Computed values

| Compound | Space group | System | Method | Remark | Result | experiment |
|---|---|---|---|---|---|---|
| CdI2 | - | sheet | HSE06@PBE | - | electron affinity 3.47 eV | - |
| LuAlSn | Imma | - | PET-OMAD-S (machine-learned potential) | - | B_0 71 GPa | - |
| B2NAs | Amm2 | - | r²SCAN+D3(BJ) | - | cell volume per atom 13.6 Å^3/atom | - |
| w-BN | P63mc | - | rev-vdW-DF2 | - | calculated minimum vertical band gap 8.280 eV | BN (hexagonal (layered), P63/mmc): smallest direct gap = 6.42 eV (film, 300 K, photocurrent excitation spectroscopy) |
| hafnium tin platinum sulfide Hf2SnPtS8 | P2/m | [100] axis strained uniaxially by -1.6% | HSE06@PBE | - | calculated minimum vertical band gap 1.592 eV | - |
| CsCl-type CoAl | - | - | DFT (PBE) | without LO-TO splitting | ω_max(Γ) 327 cm⁻¹ | - |
| CoNi intermetallic | P6_3/mmc | - | DFT (PBEsol) | - | E_f 0.01 eV per atom | - |
| nickel palladium silicide NiPdSi2 | P2_1/m | - | MACE-MPA-0 (machine-learned potential) | without LO-TO splitting | ω_max(Γ) 352 cm⁻¹ | - |